Task: estimate the r2SCAN result for Pt₅Sn₂(112) in P4/mmm.
Answer: WF 5.1 eV

Task: estimate the HSE06 result for Tl₂SnTe₅ in I4/mcm.
Answer: calculated energy band gap 0.3 eV
In experiments on Tl2SnTe5 (phase not stated), the band gap is 0.25 eV (Seebeck curve shape).

Task: estimate the r2SCAN+rVV10 result for Sr₅Ta₆O₂₀ in P1̄.
Answer: ΔE_f -3.3 eV/atom

Task: estimate the HSE06 result for ZnIn₂TiO₆ in Ibca.
Answer: calculated lowest direct bandgap 3.89 eV, calculated band gap in the presence of spin-orbit coupling 3.83 eV, mass density 6.17 g/cm³ and E_hull (compound itself excluded from the hull) 92 meV per atom

Q: What does r2SCAN+rVV10 give for CdTe in Pa3̄?
A: The ΔE_f is -0.5 eV/atom.
When CdTe (F-43m) is measured, the formation enthalpy is -101 kJ/mol (metal solution calorimetry).

Q: What does HSE06 give for CaPbS₂ in P4/mmm?
A: The calculated energy band gap is 1.1 eV.

Q: What does an optimally tuned hybrid (PBE-based) give for CuZn₂GaTe₄ in I4̄?
A: The tuned short-range exact-exchange mixing parameter is 29.5 % and the quadratic spread of the Wannier function used to tune the functional is 7.99 Å².

Task: estimate the r2SCAN result for the (0001) surface of Pt2In3 in P-3m1.
Answer: WF 4.1 eV

Task: estimate the r2SCAN result for interstitial H in Ta3VC4 in Pm-3m.
Answer: change in total cell magnetisation on addition of one hydrogen atom 0.01 μB

Q: What does DD-r2SCANH with spin-orbit coupling give for CdZn₃S₄ in I4̄2m?
A: The excess of the smallest direct bandgap over the fundamental bandgap at the DD-r2SCANH level is 0.00 eV.

Task: estimate the r2SCAN, for its lowest face result for Ti6Fe5In2 in Cmmm.
Answer: E_surf 0.74 J/m^2 and work function Φ 4.19 eV

Task: estimate the r2SCAN result for Ag₁₅Cd₄O₂₀(011̄2) in R3.
Answer: surface energy σ 0.9 J/m^2

Task: estimate the r2SCAN result for FeNi12OsZn2 in P4/mmm.
Answer: E_hull (compound itself excluded from the hull) 38 meV per atom and density of states at the Fermi level 0.67 per eV per atom

Task: estimate the r2SCAN result for Ag₆As₄O₁₃F(110) in Cm.
Answer: surface energy σ 0.4 J/m^2

Task: estimate the r2SCAN result for Cs₃KLi₂(PO₄)₂ in P1 (remark: with most of the surface rearranged).
Answer: flatness of the minimum-surface-energy crystal shape 1.14, relative area of the most exposed facet family in the Wulff construction 25 % and Wulff shape sphericity Ψ 0.87

Task: estimate the r2SCAN result for MgAl₄SiAs₆(110) in P4̄2₁m.
Answer: surface energy σ 0.8 J/m^2